optPBE-vdW predicts that Mn₂Fe₂PdPt (P2/m) (remark: not the ground state) has a volume of 14 Å³ per atom. HSE06 predicts that TiAs (P-6m2) (-1% biaxial strain in the (0001) plane) has a volume of 17 Å³ per atom. PBEsol predicts that Y₅InN₆ (P2/m) ((010) in-plane biaxial strain of +0.8%) has a volume of 14 Å³ per atom. CHGNet 0.3.0 (machine-learned potential) predicts that AgPb₂Br₅ (C2/c) (under an applied pressure of 1.5 GPa) has a volume of 29 Å³ per atom. Experimentally, AgPb2Br5 (C2/c) at ambient pressure has a volume of 29.22 Å³/atom (diffraction).